Computed values

According to r²SCAN, Al2 N4 Ti1 Zn1 (Pmn2_1, no. 31) has a volume of 11.2 Å^3/atom.

According to r²SCAN, Al4 B1 C1 P1 (Imma, no. 74) has a volume of 14.2 Å^3/atom.

At the r²SCAN level, lead tungstate-III shows a volume of 14.1 Å^3/atom. As measured, PbWO4 (I41/a) has a volume of 14.87 Å³/atom (1 K, diffraction).

At the r²SCAN level, Al1 Sb1 Te3 Zn3 (Pmn2_1, no. 31) shows a volume of 28.8 Å^3/atom.

According to r²SCAN, Bi1 Ir1 Ti1 (F-43m, no. 216) has a volume of 20.5 Å^3/atom.

At the r²SCAN+D4 level, As2 Ga4 O11 (P1, no. 1) shows a volume of 14.2 Å^3/atom.

According to r²SCAN+rVV10, Ba2 P8 Y9 (P-3m1, no. 164) has a volume of 26.8 Å^3/atom.

At the r²SCAN+U+rVV10 level, V2OF9 (Cm) shows a volume of 13.3 Å^3/atom.

According to r²SCAN+rVV10, BaBiO2Br (Pnma) has a volume of 22.6 Å^3/atom.

At the r²SCAN level, Hg1 S2 Tl2 (C2/m, no. 12) shows a volume of 30.2 Å^3/atom.

At the r²SCAN level, Sc1 Se1 Te1 (C2/m, no. 12) shows a volume of 26.3 Å^3/atom.

At the r²SCAN+rVV10 level, GaIrSe3 (Pnma) shows a volume of 23.9 Å^3/atom.